Computed values

According to r2SCAN+rVV10, ThSi2-type YSi2 has a volume of 19.1 Å³/atom. Experimentally, YSi2 (P6/mmm) has a volume of 17.71 Å³/atom (diffraction).

According to DFT-HSE06, Ca3Al2O6 (I4/mmm) has a volume of 11.5 Å³/atom. Experimentally, Ca3Al2O6 (Pm-3m) has a volume of 13.43 Å³/atom (diffraction).

At the optB86b-vdW level, Tl2Se3 (P2_1/c, no. 14) shows a volume of 29.6 Å³/atom.

According to DFT-HSE06, SnSi3O8 (P3221) has a volume of 14.3 Å³/atom.

According to DFT-HSE06, Hg2MgSe3 (Cc, no. 9) has a volume of 28.4 Å³/atom.

At the r2SCAN+U level, FeVP2O8F2 (P-1, no. 2) shows a volume of 11.9 Å³/atom.

At the r2SCAN+U level, PtCu2Y2Sr2BaO10 (C2/m, no. 12) shows a volume of 13.9 Å³/atom.

According to DFT-r2SCAN, Pd3Tl2S2 (R-3m) has a volume of 20.4 Å³/atom.

At the DFT-r2SCAN level, spinel MnCr2S4 (Fd-3m) shows a volume of 18.4 Å³/atom. Experiment gives MnCr2S4 (Fd-3m) a volume of 18.45 Å³/atom (diffraction).

At the DFT-r2SCAN level, BiAuPd4 (C2/m, no. 12) shows a volume of 16.9 Å³/atom.

At the DFT-r2SCAN level, Ce5Si3 (I4/mcm, no. 140) shows a volume of 25.0 Å³/atom.

At the DFT-HSE06 level, IrSc3O6 (R-3, no. 148) shows a volume of 11.7 Å³/atom.

According to DFT-r2SCAN, RhCoAs (Pnma, no. 62) has a volume of 12.9 Å³/atom. In the lab, it shows a volume of 12.99 Å³/atom (diffraction).

According to DFT-r2SCAN, AlGeO3 (P-31m) has a volume of 11.7 Å³/atom.

According to r2SCAN+rVV10, TaBi3O8 (Pc, no. 7) has a volume of 14.0 Å³/atom.

At the DFT-r2SCAN level, Co8Mn (I4/mmm, no. 139) shows a volume of 11.1 Å³/atom.

According to DFT-r2SCAN, V2CrTe4 (Cm, no. 8) has a volume of 24.8 Å³/atom.

At the DFT-r2SCAN level, Hf4C2N (C2/m, no. 12) shows a volume of 13.9 Å³/atom.

According to DFT-HSE06, BiRb3O3 (P2_13, no. 198) has a volume of 25.0 Å³/atom.

At the r2SCAN+rVV10 level, ScCaSbTe (P6_3mc, no. 186) shows a volume of 28.7 Å³/atom.

According to r2SCAN+rVV10, ZnBe3Ta2 (P6_3/mmc, no. 194) has a volume of 12.1 Å³/atom.

At the r2SCAN+rVV10 level, Li3F2 (R-3m, no. 166) shows a volume of 10.2 Å³/atom.

According to HSE06+D3, YInSe3 (Cmc21) has a volume of 26.6 Å³/atom.

According to DFT-r2SCAN, Fe4TaHf (P-3m1, no. 164) has a volume of 13.9 Å³/atom.